Calculated properties

BaV2F6 (P-31m, trigonal) | HSE06 (remark: not the ground state) | calculated electronic band gap: 3.06 eV
Sc2ZnAl (P4/mmm, tetragonal) | r2SCAN | cell volume per atom: 18.9 Å³ per atom
InGaAl2N4 (I-42m, tetragonal), -2.4% biaxial strain parallel to (001) | mBEEF | cell volume per atom: 11.5 Å³ per atom
In3GaN2As2 (Amm2) | PET-OMAD-S (machine-learned potential) | Voigt–Reuss–Hill shear modulus: 28.24 GPa | VRH Young's modulus: 76.20 GPa | VRH Poisson's ratio: 0.349 | theoretical Vickers hardness (Hv, empirical model): 4.265 GPa | longitudinal wave speed cL in a polycrystal: 4.449 km/s | transverse acoustic velocity vT in polycrystalline form: 2.143 km/s
Mn2VAl3 (P4/mmm, tetragonal) | HSE06 (remark: doubtful) | lowest optical-branch frequency at the BZ center (negative for an imaginary mode): 121.9 cm-1
CsNaPdH2 (I4mm), +1.5% biaxial strain in the (001) plane | r2SCAN+D3(BJ)-ATM | cell volume per atom: 22.4 Å³ per atom
Rb2PdF3Cl (Amm2, orthorhombic), shear strain of +6.75% between the [001] and [010] directions | PBEsol (remark: without LO-TO splitting) | ω_max(Γ): 511 cm-1
HfSnSSe3 (P3m1) | PET-OMat-S+D3(BJ) (machine-learned potential) | K0: 39 GPa
MgTiNi4 (F-43m), on the lattice of MgHfNi4 | PBEsol | electron-phonon mass enhancement parameter λ: 0.173 | 300 K electron mean free path: 5.310 nm
Ag5Al (P4/mmm, tetragonal), -1.5% [100] uniaxial strain | PET-OMAD-S (machine-learned potential) (remark: without LO-TO splitting) | ω_max(Γ): 250 cm-1
HfV3P2 (I4mm, tetragonal) | r2SCAN (remark: without LO-TO splitting) | ω_max(Γ): 425 cm-1
HfSSe (P2_1/m, monoclinic) | HSE06 | calculated lowest direct bandgap: 1.612 eV
In4PAsSb2 (Pmm2, orthorhombic), at a pressure of 3 GPa | PET-OMat-S (machine-learned potential) | cell volume per atom: 30.3 Å³ per atom
SiSbSe3 (R-3, rhombohedral) | rVV10 | lattice constant a: 6.831 Å | c: 20.19 Å | theoretical density: 4.723 g/cm^3 | avg. NN distance rNN: 2.452 Å
1T-HfSe2 (P-3m1), +1% uniaxial strain along [0001] | r2SCAN+D3(BJ) | cell volume per atom: 25.3 Å³ per atom
TiOsIrAl (F-43m, cubic) | PBEsol | K0: 264 GPa
TiCuAl3 (P3m1, trigonal) | r2SCAN-L | N(E) within ~0.2 eV of EF: 0.590 states/eV per atom
zincblende MgSe, +0.75% biaxial strain parallel to (111) | PET-MAD-S 1.6 (machine-learned potential) | cell volume per atom: 26.6 Å³ per atom
CaCu2Ga3 (P6/mmm, hexagonal) | PET-OMAD-S (machine-learned potential) | Voigt–Reuss–Hill shear modulus: 45.15 GPa | VRH Young's modulus: 112.8 GPa | C11: 123.6 GPa | C12: 38.66 GPa | C13: 47.27 GPa | C33: 171.5 GPa
Ga4B2N4AsP (Cm, monoclinic) | HSE06 | mean bond length at the P site for 2-fold coordination: 1.985 Å | mean bond length at the As site for 2-fold coordination: 2.062 Å
Hf3NbAl2C2 (P3m1, trigonal) | PBEsol | formation enthalpy: -0.70 eV per atom
KSnSeS2 (P1, triclinic) | r2SCAN | average nearest-neighbor distance for selenium atoms: 2.544 Å
AgAuAl2O4 (P-6m2, hexagonal), at a pressure of 5 GPa | PET-MAD-S 1.6 (machine-learned potential) | mean phonon thermal conductivity κph at a temperature of 300 K: 46.91 W/(m·K) | lattice thermal conductivity perpendicular to the c axis at 300 K: 55.28 W/(m·K) | lattice thermal conductivity parallel to c (300 K): 30.15 W/(m·K) | Tr(κL)/3 at 300 K with zero isotopic mass variance: 47.30 W/(m·K)
InN (F-43m, cubic), +1.6% biaxial strain parallel to (001) | GFN1-xTB (tight binding) (remark: without LO-TO splitting) | ω_max(Γ): 418 cm-1 [experiment: InN (F-43m): highest zone-centre phonon 457 cm⁻¹ (film, Raman scattering)]
Ga3BP4 (R3m, rhombohedral), +1% [0001] uniaxial strain | BEEF-vdW | energy relative to the unstrained structure: 1.106 meV/atom | uniaxial stress (tension positive): 1.904 GPa
Cd3STe2 (Cm, monoclinic) | PBEsol+D3(BJ) (remark: doubtful: the gap is so narrow that the bands may be crossed or inverted) | calculated electronic band gap: 0.11 eV
ZnHg3S4 (R3m, rhombohedral) | HSE06 | calculated electronic band gap: 0.82 eV
Sr2MgZn (P4/mmm, tetragonal) | HSE06 | C13: 16.94 GPa | C33: 26.05 GPa | C44: 20.06 GPa | VRH Poisson's ratio: 0.234 | longitudinal wave speed cL in a polycrystal: 3.482 km/s | transverse acoustic velocity vT in polycrystalline form: 2.051 km/s
hcp Ru, -1.5% [0001] uniaxial strain | TPSS | N(E) within ~0.2 eV of EF: 0.788 states/eV per atom | avg. Fermi velocity vF: 6.573 10⁵ m/s
Cs2O8IBr (I-4m2) | r2SCAN+D3(BJ)-ATM | cell volume per atom: 20.8 Å³ per atom
CsAcO2 (P63/mmc) | PBEsol (remark: without LO-TO splitting) | ω_max(Γ): 393 cm-1
LiTiPtGa (F-43m, cubic) | MS-B86bl (remark: doubtful) | directionally averaged hole effective mass (harmonic mean): 0.990 m_0